First-principles data

crystal, space group, system, functional, remark, result, measured
AsAuTe4, "C2/m, monoclinic", -, HSE06, without LO-TO splitting, ω_max(Γ) 157 cm⁻¹, -
gallium tantalate (GaTaO4), "Cmmm, orthorhombic", uniaxially strained by +1% along [100], GW (G₀W₀@PBE), -, theoretical VBM–CBM gap 3.41 eV, "unstrained GaTaO4 (P2/c): band gap = 4.61 eV (powder, diffuse reflectance)"
Al2NbTi2, "Amm2, orthorhombic", in the Ti2VAl2 lattice, AM05, -, theoretical VBM–CBM gap 0.00 eV, -
Au5Pt, "Cmmm, orthorhombic", (100)-plane biaxial strain: -3.6%, HSE06, -, theoretical VBM–CBM gap 0.00 eV, -
L12 Fe3Ga, -, -, HSE06, -, volume per atom 12.8 Å³ per atom, volume = 12.45 Å³/atom (diffraction)
Heusler ScNi2Sn, Fm-3m, -, r2SCAN, -, electron-phonon coupling parameter 0.507; electronic mean free path at T = 300 K 3.357 nm, -
defect chalcopyrite cadmium thioaluminate, -, -, PET-OMAD-S (machine-learned potential), -, GH 22.74 GPa; VRH-averaged elastic modulus E 57.50 GPa; C11 61.47 GPa; C12 28.10 GPa; C13 32.67 GPa; C33 55.70 GPa, -
Na2SrPbBr6, R3, -, SCAN, -, electron effective mass m* 1.22 m_e, -